crystal & space group & case & functional & remark & result & expt. \\
\hline
monoclinic MgCo$_{2}$Sn$_{2}$S$_{2}$ & C2/m, no. 12 & -3% isotropic strain within the (001) plane & GGA-PBE & - & average DOS within approximately ±0.2 eV of the Fermi level 0.507 states/eV per atom; highest spin moment of any atom 0.000 μB; strain energy E$_{s}$ 11.73 meV atom⁻¹; avg. in-plane stress (+ = tension) -3.510 GPa & - \\
2H-tungsten(IV) selenide & P6$_{3}$/mmc, no. 194 & +1.5% isotropic strain within the (0001) plane & GFN1-xTB (tight binding) & - & theoretical minimum direct energy gap 1.757 eV & WSe2 (P63/mmc): smallest direct gap 1.69 eV (as the energy of the A exciton, extrapolated to 0 K, by reflectance contrast spectroscopy, on a flake 20 nm thick) \\
FeNi & Pm-3m & - & AM05 & - & magnetic moment 1.7 μB per atom & Fe0.5Ni0.5 (alloy, Fm-3m): saturation moment per atom 1.56 μB (single crystal, 300 K, disordered, volume magnetization) \\
orthorhombic Rb$_{2}$MnTe$_{2}$ & Ibam, no. 72 & (001) in-plane biaxial strain of -2.25%, no out-of-plane cell relaxation & GGA-PBEsol & - & avg. NN distance r$_{NN}$ 3.047 Å; minimum first-shell distance around Te 2.705 Å; distance from tellurium to the furthest atom in its first coordination sphere 2.705 Å & - \\
orthorhombic BaPbHf$_{2}$O$_{6}$ & Pmm2, no. 25 & +2.4% axial strain along [001] at fixed cross-section & HSE06@PBE & - & theoretical minimum direct energy gap 5.056 eV & - \\
orthorhombic InAlPAs & Pmm2, no. 25 & (001) in-plane biaxial strain of +1.5%, no out-of-plane cell relaxation & MACE-MPA-0 (machine-learned potential) & - & strain energy E$_{s}$ 5.360 meV atom⁻¹; avg. in-plane stress (+ = tension) 2.234 GPa & - \\
rhombohedral BiSb$_{3}$Te$_{6}$ & R3m, no. 160 & - & PBE+D3(BJ) & - & cell length a 4.300 Å; lattice constant c 59.95 Å; crystal density 6.953 g/cm³; avg. NN distance r$_{NN}$ 3.049 Å; minimum first-shell distance around Bi 3.060 Å; distance from bismuth to the furthest atom in its first coordination sphere 3.230 Å & - \\
cubic sodium tantalum oxide & Pm$\bar{3}$m, no. 221 & - & r²SCAN & doubtful & m$_{h}$* (harmonic average over directions) 1.614 m₀ & - \\
TaMoS4 & P-6m2 & - & rev-vdW-DF2 & - & lowest optical-branch frequency at the BZ center (negative for an imaginary mode) 23.70 cm-1 & - \\
trigonal GeSi$_{4}$C$_{5}$ & P3m1, no. 156 & +0.5% isotropic strain within the (0001) plane & GFN1-xTB (tight binding) & - & effective mass of electrons 0.54 m₀ & - \\
hexagonal lithium monoboride (LiB) & P6$_{3}$/mmc, no. 194 & sheared by +6.75% between the [0001] and [1$\bar{1}$00] axes & RPBE & - & average DOS within approximately ±0.2 eV of the Fermi level 0.150 states/eV per atom; mean carrier speed at the Fermi energy 5.645 10⁵ m/s; strain energy E$_{s}$ 1.334 meV atom⁻¹; shearing stress (τ) 0.569 GPa & - \\
rhombohedral GeSi$_{13}$ & R3m, no. 160 & under uniaxial strain of -3% in the [1$\bar{1}$00] direction & GGA-PBE & - & V/N 20 Å³/atom & - \\
NaSrMnO3 & Cmce & - & PBE+U & - & highest spin moment of any atom 3.890 μB & - \\
cubic VZn$_{3}$ & Pm$\bar{3}$m, no. 221 & - & GGA-PBE & without LO-TO splitting & highest optical phonon frequency at Γ 260 cm-1 & - \\
tetragonal Ca$_{2}$WTeO$_{8}$ & I$\bar{4}$, no. 82 & - & LAK & - & V/N 13 Å³/atom & - \\
hexagonal TaWCo$_{6}$ & P$\bar{6}$m2, no. 187 & AFM, alternating (0001) planes & GGA-PBEsol & - & magnetic moment 0.0 μB per atom & - \\
Sn$_{2}$SeTe & - & 2D sheet, under an in-plane biaxial strain of +3% & GGA-PBEsol & doubtful: the k-points may have missed a band edge, or a crossing of bands & effective mass of electrons 0.10 m₀ & - \\
trigonal TaW$_{2}$MoS$_{8}$ & P3m1, no. 156 & - & r2SCAN+D3(BJ) & - & formation enthalpy -1.1 eV/atom & - \\
monoclinic Ir$_{4}$SiGe$_{3}$ & Pm, no. 6 & - & GGA-PBEsol & - & V/N 15 Å³/atom & - \\
orthorhombic TaNbP$_{2}$ & Imm2, no. 44 & -2% isotropic strain within the (010) plane & r²SCAN & - & strain energy E$_{s}$ 14.18 meV atom⁻¹; avg. in-plane stress (+ = tension) -7.158 GPa & - \\
trigonal Zn$_{6}$Se$_{5}$Te & P3m1, no. 156 & - & Stillinger-Weber (force field) & - & Hill shear modulus 31.01 GPa; Young's modulus (Voigt–Reuss–Hill average) 81.52 GPa; elastic stiffness constant C$_{11}$ 133.9 GPa; elastic stiffness constant C$_{12}$ 60.81 GPa; elastic stiffness constant C$_{13}$ 44.48 GPa; elastic stiffness constant C$_{33}$ 102.0 GPa & - \\
rhombohedral Ge$_{3}$SiO$_{8}$ & R$\bar{3}$, no. 148 & - & GGA-PBEsol & - & effective mass of electrons 0.21 m₀ & - \\
orthorhombic Rb$_{2}$Au$_{2}$Zr$_{2}$PN$_{3}$ & Fmm2, no. 42 & - & PET-OMAD-S (machine-learned potential) & without LO-TO splitting & highest optical phonon frequency at Γ 749 cm-1 & - \\
trigonal MgCdS$_{2}$ & P3m1, no. 156 & +1% axial strain along [1$\bar{1}$00] at fixed cross-section & HSE06@PBE & - & theoretical minimum direct energy gap 2.789 eV & - \\
BaSrBi4O12 & P2/m & - & GGA-PBEsol & - & crystal density 6.928 g/cm³; avg. NN distance r$_{NN}$ 2.173 Å; cell length a 5.551 Å; b-axis lattice constant 9.683 Å; lattice constant c 5.586 Å; β (conventional cell) 90.04 deg & - \\
LiNbO3 & Pnma & - & GGA-PBEsol & doubtful: it includes the strain energy of another functional's geometry & formation enthalpy -2.6 eV/atom & LiNbO3 (hexagonal, R3c): formation enthalpy -1365.2 kJ/mol (298 K) \\
hexagonal CoCu & P6$_{3}$/mmc, no. 194 & - & GGA-PBEsol & - & V/N 11 Å³/atom & - \\
tetragonal Mg$_{5}$Zn$_{2}$O$_{7}$ & I4/mmm, no. 139 & under uniaxial strain of -1.2% in the [001] direction & GGA-PBE & - & effective mass of electrons 0.30 m₀ & - \\
tetragonal IrFe$_{2}$Pt & P4/mmm, no. 123 & - & AM05 & - & magnetic moment 0.0 μB per atom & - \\
rhombohedral Bi$_{2}$RuAlO$_{6}$ & R$\bar{3}$, no. 148 & - & MACE-MPA-0 (machine-learned potential) & - & bulk modulus B$_{0}$ 113 GPa & - \\
cubic La$_{3}$AlP & Pm$\bar{3}$m, no. 221 & - & GGA-PBEsol & - & theoretical E$_{gap}$ 0.0 eV & - \\
SbVSe$_{4}$ & - & 2D sheet, in-plane uniaxial ε = +1.6%, ⊥ shortest lattice translation, other dimensions kept constant & GGA-PBEsol & doubtful & spin polarization around the Fermi energy 34.66 % & - \\